{"compound": "L21 Au₂MnIn", "method": "r2SCAN", "magnetisation [T]": 0.70, "spin polarisation at Fermi level [%]": -31}
{"compound": "Sr3Cr2O8", "space_group": "P1", "method": "r2SCAN+U", "magnetisation [T]": 0.13, "measured": "Sr3Cr2O8 (monoclinic, orbitally ordered, C2/c): saturation moment per atom 0.1515 μB (single crystal, in a saturating field, 1.5 K, pulsed high-field magnetisation)"}
{"compound": "Zr3Fe8Ga", "space_group": "P3m1", "method": "r2SCAN", "magnetisation [T]": 1.03, "spin polarisation at Fermi level [%]": -26}
{"compound": "monoclinic Fe₂Co", "space_group": "C2/m, monoclinic", "method": "r2SCAN", "magnetisation [T]": 2.48, "spin polarisation at Fermi level [%]": -27, "measured": "Fe2Co (phase not stated): saturation magnetisation 2.43 T (298 K, saturation induction, approximate composition)"}
{"compound": "trigonal CsCr(SO₄)₂", "space_group": "P3̄, trigonal", "method": "r2SCAN+U", "magnetisation [T]": 0.19, "measured": "saturation moment per atom 0.25 μB (powder, 1.8 K, magnetisation against field)"}
{"compound": "monoclinic TlFe₂PdBr₈", "space_group": "Cm, monoclinic", "method": "r2SCAN+U+rVV10", "magnetisation [T]": 0.22}
{"compound": "trigonal RbAgNpCl₆", "space_group": "P3̄1c, trigonal", "method": "r2SCAN+rVV10", "magnetisation [T]": 0.12}
{"compound": "Na3Sc2PaTe6", "space_group": "C2/m", "method": "r2SCAN+rVV10", "magnetisation [T]": 0.063, "spin polarisation at Fermi level [%]": 77}
{"compound": "tetragonal VCr₄Mn₅", "space_group": "P4/mmm, tetragonal", "method": "r2SCAN", "magnetisation [T]": 0.27, "spin polarisation at Fermi level [%]": 21}
{"compound": "orthorhombic CrNi₂Rh₃", "space_group": "Cmmm, orthorhombic", "method": "r2SCAN", "magnetisation [T]": 0.087, "spin polarisation at Fermi level [%]": -60}
{"compound": "monoclinic C₄H₁₆Cl₄CuN₂O₂", "space_group": "C2/c, monoclinic", "method": "r2SCAN+rVV10", "magnetisation [T]": 0.039}
{"compound": "tetragonal Y₂Co₅GaB₂", "space_group": "P4/mbm, tetragonal", "method": "r2SCAN", "magnetisation [T]": 0.012, "spin polarisation at Fermi level [%]": 4}
{"compound": "tetragonal Cr₅Os", "space_group": "P4/mmm, tetragonal", "method": "r2SCAN", "magnetisation [T]": 0.26, "spin polarisation at Fermi level [%]": 67}
{"compound": "orthorhombic Sr₂MgPuS₅", "space_group": "Cmc2₁, orthorhombic", "method": "r2SCAN", "magnetisation [T]": 0.21}
{"compound": "monoclinic Fe₈Co₂Si", "space_group": "C2/m, monoclinic", "method": "r2SCAN", "magnetisation [T]": 2.25, "spin polarisation at Fermi level [%]": -31}
{"compound": "monoclinic Mn₃Ge₅Br₁₆", "space_group": "Cm, monoclinic", "method": "r2SCAN+U+rVV10", "magnetisation [T]": 0.083}
{"compound": "HfMn2Co9", "space_group": "R-3m", "method": "r2SCAN", "magnetisation [T]": 1.74, "spin polarisation at Fermi level [%]": -67}
{"compound": "cubic NiCu", "space_group": "Fd3̄m, cubic", "method": "r2SCAN", "magnetisation [T]": 0.23, "spin polarisation at Fermi level [%]": -65}
{"compound": "orthorhombic Fe₃Co₅", "space_group": "Imm2, orthorhombic", "method": "r2SCAN", "magnetisation [T]": 2.33, "spin polarisation at Fermi level [%]": -58}
{"compound": "trigonal Ce₂GeCl₂", "space_group": "P3̄m1, trigonal", "method": "r2SCAN+rVV10", "magnetisation [T]": 0.16}
{"compound": "Ce2TiTaN5", "space_group": "Cmc21", "method": "r2SCAN", "magnetisation [T]": 0.15, "spin polarisation at Fermi level [%]": 82}
{"compound": "monoclinic Sc₂Cr₄Co₃C₃", "space_group": "C2/c, monoclinic", "method": "r2SCAN", "magnetisation [T]": 0.79, "spin polarisation at Fermi level [%]": -3}
{"compound": "V2NiRh5", "space_group": "I4/mmm", "method": "r2SCAN", "magnetisation [T]": 0.081, "spin polarisation at Fermi level [%]": 1}
{"compound": "tetragonal Sc₅IrIn₄", "space_group": "P4/mmm, tetragonal", "method": "r2SCAN", "magnetisation [T]": 0.027, "spin polarisation at Fermi level [%]": 9}
{"compound": "MnTaSe4", "space_group": "C2/m", "method": "r2SCAN+rVV10", "magnetisation [T]": 0.34, "spin polarisation at Fermi level [%]": 57}
{"compound": "monoclinic CuPuCl₆", "space_group": "C2/m, monoclinic", "method": "r2SCAN+U+rVV10", "magnetisation [T]": 0.17}
{"compound": "MgNiMn3O8", "space_group": "R-3m", "method": "r2SCAN+U", "magnetisation [T]": 0.58}
{"compound": "orthorhombic Fe₂Ni₃Rh", "space_group": "Cmmm, orthorhombic", "method": "r2SCAN", "magnetisation [T]": 1.53, "spin polarisation at Fermi level [%]": -49}
{"compound": "orthorhombic Fe₅Co₃", "space_group": "Pmmm, orthorhombic", "method": "r2SCAN", "magnetisation [T]": 2.45, "spin polarisation at Fermi level [%]": -6}
{"compound": "tetragonal Sc₂HfZn₅", "space_group": "I4/mmm, tetragonal", "method": "r2SCAN", "magnetisation [T]": 0.045, "spin polarisation at Fermi level [%]": 45}
{"compound": "monoclinic CsPuSnTe₃", "space_group": "P2₁/m, monoclinic", "method": "r2SCAN+rVV10", "magnetisation [T]": 0.24}
{"compound": "LaCoSn3", "space_group": "Cmmm", "method": "r2SCAN", "magnetisation [T]": 0.086, "spin polarisation at Fermi level [%]": -36}